rev-vdW-DF2 run on cadmium metagermanate (R-3c), (11-20)-oriented surface, 5.3 Å thick finished: calculated band gap E_g = 1.20 eV
PET-OMat-S (machine-learned potential) run on Pt2SiGe (Pmc21) finished: heat of formation = -0.55 eV atom⁻¹
DFT (PBE) run on K3AgCrSeO8 (P3m1) (remark: doubtful) finished: directionally averaged hole effective mass (harmonic mean) = 7.764 m₀
DFT (r2SCAN) run on TiPdSi2 (P21/m), (010) surface, 3.5 Å film finished: mean NN distance = 2.437 Å, film thickness t from the outermost nuclear positions = 2.146 Å, minimum atomic pair distance r_min = 2.308 Å
hybrid DFT (HSE06) run on epsilon-gallium telluride finished: calculated band gap E_g = 0.81 eV [observed: GaTe (layered, C2/m): band gap 1.66 eV (300 K)]
WC run on NaVO2 (C2/m), biaxially strained by +1.5% in the (001) plane, i.e. {0001} in hexagonal notation (remark: not the ground state) finished: largest atomic spin magnetic moment = 1.825 μ_B [observed: unstrained NaVO2 (C2/m): ordered moment 0.98 μB (powder, for V)]
PET-OMat-S (machine-learned potential) run on AuCuSnBi (P3m1) finished: heat of formation = -0.04 eV atom⁻¹
DFT-LDA run on Ga4Se3S (Cm) finished: directionally averaged hole effective mass (harmonic mean) = 0.265 m₀
rSCAN run on C (Fd-3m), (111) surface, 8.2 Å film, hydrogen-capped finished: ionization potential = 3.80 eV
DFT-LDA run on Sr2AgO4 (I4/mmm), (001) surface, 18.7 Å film finished: calculated band gap E_g = 0.00 eV
mBJ run on GeSi3O8 (Cmmm) finished: calculated maximum gap around the Fermi energy = 5.737 eV, calculated energy of the lowest unoccupied state relative to the highest occupied state = 5.737 eV
r2SCAN+SOC run on ThCd3, film, in (0001) orientation,, around 10 angstroms thick, outermost cadmium swapped out for mercury finished: near-Fermi-level density of states (DOS, window half-width ≈ 0.2 eV) = 0.590 states/eV per atom
DFT (PBEsol) run on zirconium titanate (I-4m2), (100)-oriented surface, 7.8 Å thick finished: surface energy per unit area = 0.70 J/m2
PET-OMat-S (machine-learned potential) run on Mg4SSe3 (R3m), (11-20)-oriented surface, 8.2 Å thick finished: surface energy per unit area = 0.45 J/m2
DFT (PBE) run on RbKBa6 (P-6m2) finished: near-Fermi-level density of states (DOS, window half-width ≈ 0.4 eV) = 1.125 states/eV per atom
DFT (PBE) run on GeSiN2O (Cm), Si-site Ga (Ga_Si), doped with 25% gallium (remark: doubtful) finished: total spin moment per cell = 0.998 μ_B, largest atomic spin magnetic moment = 0.210 μ_B
DFT (PBEsol) run on ZrMoN2 (P-6m2) finished: heat of formation = -1.11 eV atom⁻¹
PBE+D3(BJ) run on AlGaN2 (P4/mmm) (remark: doubtful: it includes the strain energy of another functional's geometry) finished: E_mix (ref. AlN and GaN, both Fm-3m) = 48.64 meV/atom
DFT (r2SCAN) run on Zr2InC MAX phase (P63/mmc), In-site Ga (Ga_In), substitution level 1/8 finished: substitution energy = 0.13 eV
DFT (r2SCAN) run on Cs2PtC2 (P-3m1), neutral vacancy on the C sublattice (V_C), 30-atom supercell finished: average displacement of first-nearest-neighbor atoms away from the defect site = -0.210 Å, largest displacement of a host atom = 0.229 Å
DFT (PBEsol) run on IrCoSi2 (P21), (001)-oriented surface, 9.2 Å thick finished: workfunction = 4.72 eV
DFT-LDA run on Al3As2Sb (P3m1), neutral vacancy on the Al sublattice (V_Al) (site 3 of 6), 36-atom supercell, referenced to the pure elements (remark: doubtful: it includes the strain energy of another functional's geometry) finished: formation enthalpy = 3.91 eV
DFT (PBEsol) run on HfZr2N3 (P-3m1) (remark: without LO-TO splitting) finished: highest Γ-point phonon frequency = 530 1/cm
PET-MAD-S 1.6+D3(BJ) (machine-learned potential) run on BiSbS3 (Cm) finished: volume = 25.0 A^3/atom
DFT (PBEsol) run on Ta2NbGe3Si3 (C2), (001) surface, 13.3 Å film finished: near-Fermi-level density of states (DOS, window half-width ≈ 0.2 eV) = 0.517 states/eV per atom
DFT (PBEsol) run on TaMo3N4 (P-6m2), neutral Mo-on-Ta antisite defect (Mo_Ta), 32-atom supercell finished: average displacement of first-nearest-neighbor atoms away from the defect site = -0.010 Å, largest displacement of a host atom = 0.020 Å
DFT-LDA run on Ti2Pt3Se10 (P-3m1), neutral vacancy on the Se sublattice (V_Se) (site 1 of 5), 45-atom supercell, referenced to the pure elements (remark: doubtful: it includes the strain energy of another functional's geometry) finished: formation enthalpy = 2.34 eV
MACE-MPA-0+D3(BJ) (machine-learned potential) run on BaSr4O5 (Immm) finished: softest optical mode frequency at q = 0 (negative if unstable) = 68.10 1/cm
PET-OMat-S (machine-learned potential) run on Sn3PbSe2S2 (P4/mmm) finished: incompressibility = 48 GPa
DFT (PBE) run on Na4OBr2 (I4/mmm), O-site P (P_O), substitution level 1/5 finished: total spin moment per cell = 1 μ_B, largest atomic spin magnetic moment = 0.695 μ_B
PET-OMAD-S (machine-learned potential) run on Pb6S5Se (P2/m), neutral Se-on-S antisite (site 3 of 3), 24-atom cell, from the pure elements finished: formation enthalpy = 0.05 eV
DFT (PBEsol) run on MoAlSi (P3212), (0001)-oriented surface, 4.4 Å thick (remark: doubtful) finished: near-Fermi-level density of states (DOS, window half-width ≈ 0.2 eV) = 0.307 states/eV per atom